Computed values

Q: What does r2SCAN meta-GGA give for YSi2TaO8 [I-4m2]?
A: The mass per unit volume is 5.707 g/cm^3, the mean nearest-neighbour distance is 1.715 Å, the unit cell dimension a is 6.671 Å, the cell length c is 5.938 Å and the mean bond length between the Si site and its 4 nearest neighbours is 1.628 Å.

Task: estimate the HSE06 hybrid DFT result for GaAl3As2PSb [Pm, #6].
Answer: mass per unit volume 3.950 g/cm^3, mean nearest-neighbour distance 2.450 Å, unit cell dimension a 7.045 Å, cell parameter along the b axis 4.068 Å, cell length c 7.051 Å and β angle of the conventional unit cell 109.4 °

Task: estimate the r2SCAN meta-GGA result for Cs3RbPd2Se4 [C2].
Answer: mass per unit volume 5.260 g/cm^3, mean nearest-neighbour distance 2.945 Å, unit cell dimension a 8.749 Å, cell parameter along the b axis 10.59 Å, cell length c 7.692 Å and β angle of the conventional unit cell 116.2 °

Task: estimate the r2SCAN meta-GGA result for Rb2MgThSe4 [P2/m, #10].
Answer: mass per unit volume 5.005 g/cm^3, mean nearest-neighbour distance 3.007 Å, unit cell dimension a 7.219 Å, cell parameter along the b axis 4.293 Å, cell length c 8.347 Å and β angle of the conventional unit cell 107.6 °

Task: estimate the r2SCAN meta-GGA result for AuLiF6 [R-3, #148].
Answer: mass per unit volume 5.440 g/cm^3, unit cell dimension a 4.963 Å, cell length c 13.65 Å and mean bond length between the Li site and its 6 nearest neighbours 2.020 Å
Experiment gives AuLiF6 (R-3) a = 5.003, c = 13.716 Å (299 K, synchrotron powder XRD).

Q: What does r2SCAN meta-GGA give for V2Ru2CoPt3 [Fmmm]?
A: The mass per unit volume is 14.54 g/cm^3, the mean nearest-neighbour distance is 2.632 Å, the unit cell dimension a is 7.416 Å, the cell parameter along the b axis is 7.470 Å, the cell length c is 7.819 Å and the avg. distance from Pt to its 12 NNs is 2.676 Å.

Q: What does r2SCAN meta-GGA give for lutetium orthoaluminate [Imma, #74]?
A: The mass per unit volume is 8.368 g/cm^3, the mean nearest-neighbour distance is 1.945 Å, the unit cell dimension a is 5.167 Å, the cell parameter along the b axis is 7.413 Å, the cell length c is 5.179 Å and the mean bond length between the Lu site and its 5 nearest neighbours is 2.252 Å.
Experimentally, LuAlO3 (perovskite, Pnma) has a density of 8.3 g/cm³ (single crystal, Ce-activated).

Task: estimate the DFT (PBEsol) result for InGaAlBAs3N [P1, #1].
Answer: mass per unit volume 5.339 g/cm^3, mean nearest-neighbour distance 1.969 Å, unit cell dimension a 5.283 Å, cell parameter along the b axis 5.304 Å, cell length c 6.252 Å and avg. NN distance (As) 2.164 Å